DFT results

DFT-r2SCAN run on Cd2 Li3 Mg1 P3 in P3m1, No. 156 finished: energy of formation = -0.68 eV per atom
r²SCAN+U run on Ba3MnO5 in I4/mcm finished: net moment = 0.00 μB per atom
DFT-r2SCAN run on K1 Sb4 Tl1 Zn4 in I222, No. 23 finished: density = 5.67 g/cm³, energy above competing phases = 110 meV/atom, cohesive energy = 2.00 eV/atom, states at Fermi level = 0.52 per eV per atom
HSE06+D3 run on europium arsenate in I4₁/amd, No. 141 finished: volume = 13.4 Å³ per atom [expt.: volume = 13.62 Å³/atom (295 K, diffraction)]
HSEsol run on Br2 O2 Sr2 Zn1 in I4/mmm, No. 139 finished: energy of formation = -2.30 eV per atom
DFT-r2SCAN run on Fe1 Hf2 Si2 in P4/mbm, No. 127 finished: density = 9.83 g/cm³, energy above competing phases = 41 meV/atom, cohesive energy = 6.05 eV/atom, states at Fermi level = 0.33 per eV per atom
DFT-r2SCAN run on ScNiAl in Imma finished: bulk modulus = 122 GPa
r²SCAN+U run on AgCoF3 in C2/c finished: energy of formation = -1.89 eV per atom
PBEsol+DMFT at 600 K, paramagnetic run on inverse trirutile V₂WO₆, double counting: following, kelvin: 600 finished: gap of the paramagnet by DMFT = 0.8 eV, paramagnet's largest lasting local moment along one axis by DMFT = 1.9 μB, largest instantaneous local moment along one axis by DMFT = 2.16 μB
DFT-r2SCAN run on C2 Fe1 K1 N2 in C2/m, No. 12 finished: largest atomic moment = 2.64 μB, magnetisation = 0.00 T, lead of parallel spins over the best other order = -32 meV per magnetic atom
DFT-r2SCAN run on Ca2 Li4 Mg1 N6 Si2 in C2/m, No. 12 finished: density = 2.83 g/cm³, energy above competing phases = -12 meV/atom, cohesive energy = 4.49 eV/atom
DFT-r2SCAN run on Al1 F6 Lu1 in R-3, No. 148 finished: energy of formation = -4.10 eV per atom
DFT-r2SCAN run on Au3 Hg1 Pd4 in Im-3m, No. 229 finished: volume = 16.6 Å³ per atom
DFT-r2SCAN run on Fe1 H3 Hf1 in Cmcm, No. 63 finished: net moment = 0.00 μB per atom
r²SCAN+rVV10 run on LiMnGeF7 in Pnn2 finished: largest atomic moment = 4.17 μB, magnetisation = 0.00 T, lead of parallel spins over the best other order = -15 meV per magnetic atom
DFT-r2SCAN run on In1 Li1 O8 Rh4 in F-43m, No. 216 finished: volume = 11.6 Å³ per atom
DFT-HSE06 run on potassium aluminum sulfate in C2/m, No. 12 finished: computed least direct gap = 7.83 eV, density = 2.66 g/cm³, energy above competing phases = -35 meV/atom [expt.: KAl(SO4)2 (P321): density = 2.75 g/cm³]
DFT-PBE run on VMnSi4 in P4/mmm finished: volume = 12.2 Å³ per atom
r²SCAN+rVV10 run on K2(H2SO4)(HSO4)2 in Fdd2 finished: density = 2.17 g/cm³, energy above competing phases = 30 meV/atom, cohesive energy = 4.13 eV/atom
DFT-PBE run on La1 N1 Ni1 in P4₂/mmc, No. 131 finished: density = 7.04 g/cm³, energy above competing phases = 17 meV/atom, cohesive energy = 5.60 eV/atom, states at Fermi level = 0.45 per eV per atom
DFT-r2SCAN run on Mn1 Pt6 Ru1 in Fm-3m, No. 225 finished: largest atomic moment = 4.18 μB, magnetisation = 0.00 T, size of the spin polarisation at Fermi level = 0.0 %, lead of parallel spins over the best other order = -51 meV per magnetic atom
r²SCAN+rVV10 run on Ag1 Cl6 Cs2 Y1 in Fm-3m, No. 225 finished: net moment = 0.00 μB per atom
DFT-PBE run on Gd1 Pd2 Si2 in I4/mmm, No. 139 finished: volume = 17.4 Å³ per atom
r²SCAN+rVV10 run on F6 Hf1 Hg2 in C2/c, No. 15 finished: density = 8.22 g/cm³, energy above competing phases = 35 meV/atom, cohesive energy = 4.36 eV/atom